hexagonal Hf3GeN2 (space group P63/mmc, #194), Sb_Ge center, 25% Sb substitution; BEEF-vdW; electronic density of states near the Fermi level (within about 0.4 eV): 0.350 states/eV per atom
tetragonal TiWN (space group I41md, #109); GGA-PBEsol; electronic density of states near the Fermi level (within about 0.4 eV): 0.585 states/eV per atom
Nb2AlC MAX phase; optB88-vdW; electronic density of states near the Fermi level (within about 0.4 eV): 0.370 states/eV per atom
CeIrGe3 (space group I4mm); r²SCAN; electronic density of states near the Fermi level (within about 0.4 eV): 0.497 states/eV per atom; spin polarization P close to the Fermi level: 40.10 %; maximum local spin moment: 0.964 μB [expt.: ordered moment = 0.62 μB (for Ce, 1.5 K, powder neutron diffraction)]
hexagonal Hf5TiN6 (space group P-6m2, #187), vanadium on the Ti site, 1-in-4 replacement; GGA-PBEsol; electronic density of states near the Fermi level (within about 0.4 eV): 0.269 states/eV per atom
orthorhombic TiTaNb6 (space group Amm2, #38), V_Ta^{0} center, cell size N_atoms = 32; HSE06; electronic density of states near the Fermi level (within about 0.4 eV): 1.039 states/eV per atom
monoclinic In6NSb2PAs2 (space group Cm, #8); r²SCAN; electronic density of states near the Fermi level (within about 0.4 eV): 0.117 states/eV per atom; E_mix (ref. In6NP3As2 and In6NSb3As2, both Cm): 9.219 meV atom⁻¹
AlB2-type MgB2; r²SCAN-L; electronic density of states near the Fermi level (within about 0.4 eV): 0.209 states/eV per atom